Calculated properties

r2SCAN predicts that a (101)-oriented surface of Ir5Sn7 (space group I4mm) (terminated by a half-occupied layer of Sn, with Ir beneath) has a work function of 4.55 eV. When FeSn (hexagonal kagome (alternating Fe3Sn and Sn2 layers), P6/mmm) is measured, the work function is 4.1 eV (film, (0001) face, secondary electron cut-off photoemission). r2SCAN gives a (10-11)-oriented surface of kagome iron monostannide (space group P6/mmm) (terminated by a half-occupied layer of Fe, with Sn beneath) a work function of 4.11 eV. r2SCAN predicts that a (001)-oriented surface of AuLa2OP2 (space group C2/m) (P-terminated, with Au beneath) has a work function of 4.74 eV. r2SCAN gives a (10-10)-oriented surface of Co2Ni7 (space group P-31m) (CoNi2-terminated, with CoNi2 beneath) a work function of 4.32 eV. r2SCAN gives a (001)-oriented surface of AgAs2Sm (space group P4/nmm) (terminated by a half-occupied layer of As, with Sm beneath) a work function of 5.07 eV. r2SCAN+rVV10 predicts that a (11-1)-oriented surface of strontium triarsenide (SrAs3) (space group C2/m) (As-terminated, with As and Sr beneath) has a work function of 4.38 eV. r2SCAN gives a (101)-oriented surface of Al8CeCr4 (space group I4/mmm) (terminated by a half-occupied layer of Al, with CeCr2Al2 beneath) a work function of 3.78 eV. r2SCAN gives the (102) surface of ScMgPt2Ga4 (space group Amm2) (ending in Mg over Ga) a work function of 4.08 eV. r2SCAN gives a (001)-oriented surface of NiPtSb4 (space group P2/m) (Sb-terminated, with Ni beneath) a work function of 4.62 eV. r2SCAN predicts that a (0001)-oriented surface of InPt2Y (space group P6_3/mmc) (terminated by a half-occupied layer of Pt, with In beneath) has a work function of 4.32 eV. r2SCAN gives a (100)-oriented surface of B2FeIr5Mg2 (space group P4/mbm) (B-terminated, with Ir beneath) a work function of 5.19 eV. r2SCAN predicts that a (0001)-oriented surface of Mg2Ni9Y (space group R-3m) (Ni-terminated, with Mg beneath) has a work function of 3.62 eV. r2SCAN+U predicts that the (20-21) surface of 2H-BaNiO3 (space group P63/mmc) (ending in half a plane of Ni over O) has a work function of 5.35 eV. r2SCAN predicts that the (100) surface of La5Au2 (space group C2/c) (ending in La over Au) has a work function of 2.50 eV. r2SCAN predicts that the (100) surface of Sc8Te3 (space group C2/m) (ending in ScTe (out of ScTe2) over Sc, Sc, Sc, Sc, Sc, Sc, Sc, ScTe, ScTe, Sc, Sc, Sc, Sc, Sc, Sc, Sc, ScTe2 and Te) has a work function of 3.51 eV. r2SCAN gives a (100)-oriented surface of Fe3Ge (space group Fm-3m) (terminated by a half-occupied layer of Fe, with FeGe beneath) a work function of 4.21 eV. r2SCAN predicts that a (100)-oriented surface of GeNbNi (space group Pnma) (terminated by a half-occupied layer of Nb, with Nb beneath) has a work function of 3.80 eV. r2SCAN gives a (112)-oriented surface of AuCa2Ga7 (space group P4mm) (AuGa-terminated, with Ca2Ga4 beneath) a work function of 3.97 eV. r2SCAN gives the (101) surface of FeCoAl2 (space group I4/mmm) (ending in half a plane of Fe over Al) a work function of 4.18 eV. r2SCAN predicts that the (101) surface of TaW7 (space group P4/mmm) (ending in half a plane of W over 2 W and 2 W) has a work function of 4.14 eV. r2SCAN gives the (10-10) surface of Zr3O (space group P6322) (ending in 2 Zr over Zr2O) a work function of 3.05 eV. r2SCAN gives a (311)-oriented surface of O6ReSr2Yb (space group Fm-3m) (terminated by O (out of SrO2), with Re beneath) a work function of 3.55 eV. r2SCAN predicts that a (110)-oriented surface of Au5CaZn (space group I-4m2) (terminated by a half-occupied layer of Au, with CaAu2 beneath) has a work function of 4.28 eV. r2SCAN predicts that a (001)-oriented surface of InScY14 (space group P4/mmm) (terminated by 4 Y, with Y2ScIn beneath) has a work function of 3.13 eV. r2SCAN gives a (10-11)-oriented surface of Co6Ge6Sc (space group P-62m) (Sc-terminated, with Ge beneath) a work function of 3.56 eV. r2SCAN predicts that a (110)-oriented surface of SnTi3 (space group Pm-3m) (TiSn-terminated, with 2 Ti beneath) has a work function of 4.02 eV. r2SCAN predicts that a (10-10)-oriented surface of CaMgPt2Si2 (space group P-3m1) (CaMg-terminated, with PtSi beneath) has a work function of 2.89 eV. r2SCAN gives a (001)-oriented surface of CoHo2In8 (space group P4/mmm) (terminated by 2 In, with Co beneath) a work function of 3.97 eV. r2SCAN gives a (110)-oriented surface of Ba2Cu3P4 (space group Ibam) (Ba-terminated, with P beneath) a work function of 2.28 eV. r2SCAN gives a (100)-oriented surface of GeV7 (space group Pm-3) (V2Ge-terminated, with V beneath) a work function of 4.22 eV. r2SCAN gives a (110)-oriented surface of Ni4Pt (space group I4/m) (Ni-terminated, with Ni and Pt beneath) a work function of 4.34 eV. r2SCAN gives the (110) surface of Mg2CrRh5B2 (space group P4/mbm) (ending in 2 Cr over MgRh2) a work function of 4.00 eV.